compound  symmetry  case  method  result  expt.
tetragonal titanium orthosilicate (TiSiO4)  I41/a  -  HSE06  computed direct band gap 4.22 eV  -
triclinic K3MnGa2O6(OH)4  P1  -  HSE06  computed direct band gap 2.01 eV; computed Eg^SOC 2.01 eV  -
triclinic Mg3(BO3)(CO3)(OH)  P-1  -  HSE06  computed direct band gap 7.50 eV; crystal density 2.89 g/cm³; formation energy ΔEcp relative to the most competing phases 28 meV atom⁻¹  -
monoclinic Cr3Si4O12  C2  -  r²SCAN+U+rVV10  computed direct band gap 1.99 eV  -
BPO4  C2221  -  HSE06  computed direct band gap 9.00 eV  -
AgRuTaO5  Pc  -  r2SCAN  computed direct band gap 0.10 eV  -
La2CuTi2O8  Pc  -  HSE06  computed direct band gap 3.14 eV; crystal density 5.45 g/cm³; formation energy ΔEcp relative to the most competing phases 140 meV atom⁻¹  -
La2HfO5  P21/c  -  HSE06  computed direct band gap 5.67 eV; computed Eg^SOC 5.63 eV  -
CoSbO2(PO4)  P21/c  -  r²SCAN+U+rVV10  computed direct band gap 2.54 eV  -
triclinic MgSc2NbO5N  P1  -  HSE06  computed direct band gap 4.66 eV; computed Eg^SOC 4.52 eV  -
monoclinic Sn(PO4)Cl  C2/c  -  HSE06  computed direct band gap 4.63 eV  -
monoclinic Ge2Se5  C2/c  NM calculation  r²SCAN+rVV10  computed direct band gap 1.62 eV  -
monoclinic iron rhodium oxide Fe3RhO6  Cm  -  r²SCAN+U  computed direct band gap 1.35 eV  -
monoclinic calcium zinc iridium oxide Ca2ZnIrO6  P21/c  -  HSE06  computed direct band gap 1.77 eV  -
RbLu(SO4)2  P2/c  -  HSE06  computed direct band gap 7.99 eV  -
tetragonal Pb2CuSi2O7Cl  P4bm  -  HSE06  computed direct band gap 1.43 eV; crystal density 5.96 g/cm³; formation energy ΔEcp relative to the most competing phases 124 meV atom⁻¹  -
LaMn3V4O12  Im-3  -  r²SCAN+U  computed direct band gap 0.50 eV  -
monoclinic magnesium zirconium tin oxide MgZrSnO4  Pc  -  r²SCAN+rVV10  computed direct band gap 2.10 eV  -
monoclinic Ba4Zn3Fe2Si3O16  P21  -  HSE06  computed direct band gap 3.16 eV  -
orthorhombic zinc ruthenium fluoride ZnRuF7  P212121  -  r²SCAN+rVV10  computed direct band gap 2.00 eV  -
tetragonal copper(I) vanadate (Cu3VO4)  I-42m  -  r2SCAN  computed direct band gap 0.55 eV  optical gap 1.17 eV (roughly, at an unstated temperature, by diffuse reflectance, on a powder)
half-Heusler LiCaAs  -  -  HSE06  computed direct band gap 2.83 eV; computed Eg^SOC 2.37 eV; crystal density 2.75 g/cm³; formation energy ΔEcp relative to the most competing phases 99 meV atom⁻¹  -
rhombohedral aluminum tantalum nitride AlTa3N6  R3  -  r2SCAN  computed direct band gap 2.13 eV  -
tetragonal tristrontium aluminate (Sr3Al2O6)  I4/mmm  -  HSE06  computed direct band gap 3.87 eV  Sr3Al2O6 (Pa-3): band gap 6.3 eV
rhombohedral strontium mercury sulfide SrHgS2  R-3m  -  HSE06  computed direct band gap 3.77 eV  -
CuZr2O5  P212121  -  r2SCAN  computed direct band gap 1.71 eV  -
rhombohedral barium palladium oxide BaPdO2  R-3  -  HSE06  computed direct band gap 3.15 eV  -
hexagonal lithium bromide (LiBr)  P63/mmc  -  HSE06  computed direct band gap 6.29 eV  LiBr (NaCl structure, Fm-3m): band gap 7.95 eV
tetragonal CuZnCoFeS4  P-421m  -  r²SCAN+rVV10  computed direct band gap 0.58 eV  -
monoclinic gadolinium zirconium oxide GdZrO4  C2/m  -  r2SCAN  computed direct band gap 4.00 eV  -
triclinic SrSiB2O6  P1  -  HSE06  computed direct band gap 7.42 eV; computed Eg^SOC 7.31 eV  -
orthorhombic bismuth scandium tin oxide BiScSnO5  Pna21  -  r²SCAN+rVV10  computed direct band gap 3.87 eV  -